Al2 Ni3 Pd1 Ti2 [P3m1], ε_[1-100] = -2%, uniaxial / EAM (force field) / volume: 15.5 Å³ per atom
AsS [C2/m] / rVV10 / volume: 24.3 Å³ per atom [experimental value: AsS (P21/c): volume 24.94 Å³/atom (293 K, diffraction)]
Ag1 Au1 Y4 Zn2 [Pmm2] / GGA-PBEsol / volume: 22.2 Å³ per atom
Po3 Sc4 Te1 [Pm-3m] / r²SCAN / volume: 27.3 Å³ per atom
Lu1 Po1 [Fm-3m] / TM / volume: 29.0 Å³ per atom [experimental value: volume 29.20 Å³/atom (diffraction)]
AuTl [Pnma] / HSE / volume: 24.3 Å³ per atom
Ag1 Br1 Sr1 Te1 [P4/nmm] / GGA-PBEsol / volume: 27.0 Å³ per atom
CrCo2 [Cmcm], -1% biaxial strain in the (001) plane / r2SCAN+rVV10 / volume: 10.1 Å³ per atom
LaAu3O4 [Pm-3n] / AM05 / volume: 14.4 Å³ per atom
Ga1 Sb5 [C2/c], at p = 6 GPa / LDA / volume: 23.9 Å³ per atom
cubic KNbO3, at p = 4 GPa / HSE / volume: 12.4 Å³ per atom [experimental value: KNbO3 (P4mm) at ambient pressure: volume 12.98 Å³/atom (diffraction)]
Hf1 S1 Te1 [R-3m] / rev-vdW-DF2 / volume: 26.3 Å³ per atom
Fe1 Mo1 V2 [Fm-3m] / r²SCAN / volume: 12.9 Å³ per atom
Cl [I4/m] / PBEsol+D3(BJ) / volume: 26.2 Å³ per atom [experimental value: Cl (Cmce): volume 27.89 Å³/atom (55 K, diffraction)]
Ge1 Si5 [P2/c], +3% equibiaxial strain in (001) / LDA / volume: 20.9 Å³ per atom
inverse Heusler Ti2FeGa [F-43m], -1.2% uniaxial strain along [111] / PET-OMat-S (machine-learned potential) / volume: 14.2 Å³ per atom
Ni1 Si2 Ta1 [Cmcm] / r²SCAN / volume: 13.6 Å³ per atom
Se1 Sn3 Te2 [I4/mmm] / PET-MAD-S 1.6 (machine-learned potential) / volume: 30.9 Å³ per atom
Fe1 Rh2 Se6 [C2/m] / GGA-PBEsol / volume: 17.9 Å³ per atom
Ba1 Cu2 Si2 Sr1 [P-6m2] / r²SCAN / volume: 23.8 Å³ per atom
Cd2 Hg3 S6 Zn1 [Cm], at p = 2 GPa / GGA-PBEsol / volume: 23.4 Å³ per atom
Cd4 S1 Se3 [P3m1] / GGA-PBEsol / volume: 27.4 Å³ per atom
Cu3 Fe6 Ni2 Pd1 [P4/mmm] / GGA-PBEsol / volume: 11.5 Å³ per atom
Bi1 P1 S1 Sr4 [I4mm], at p = 3 GPa / PET-OMAD-S+D3(BJ) (machine-learned potential) / volume: 30.3 Å³ per atom
Ba2 Ca1 O6 Ta1 [C2/m], +1% equibiaxial strain in (001) / MACE-MPA-0 (machine-learned potential) / volume: 16.0 Å³ per atom
Ga2 Ge1 O6 Si1 [P31m], at p = 3 GPa / GGA-PBEsol / volume: 11.8 Å³ per atom
Pt2Si [Fm-3m] / r²SCAN / volume: 15.4 Å³ per atom [experimental value: Pt2Si (I4/mmm): volume 15.49 Å³/atom (diffraction)]
Ru1 Ta2 [C2/m], ε_[100] = -2.4%, uniaxial / r²SCAN / volume: 16.4 Å³ per atom
Mn3 Rh1 Ti4 [P4/mmm], ε_[110] = -4.5%, uniaxial / rSCAN / volume: 13.2 Å³ per atom
Ba1 Ca1 S4 Sr2 [Cmmm], -2% equibiaxial strain in (001) / PBEsol+D3 / volume: 25.7 Å³ per atom
As4 Be1 Mg1 Si2 [I-4], -3% equibiaxial strain in (001) / LAK / volume: 21.0 Å³ per atom
Co4 Nb1 Pt1 [F-43m] / TM / volume: 12.2 Å³ per atom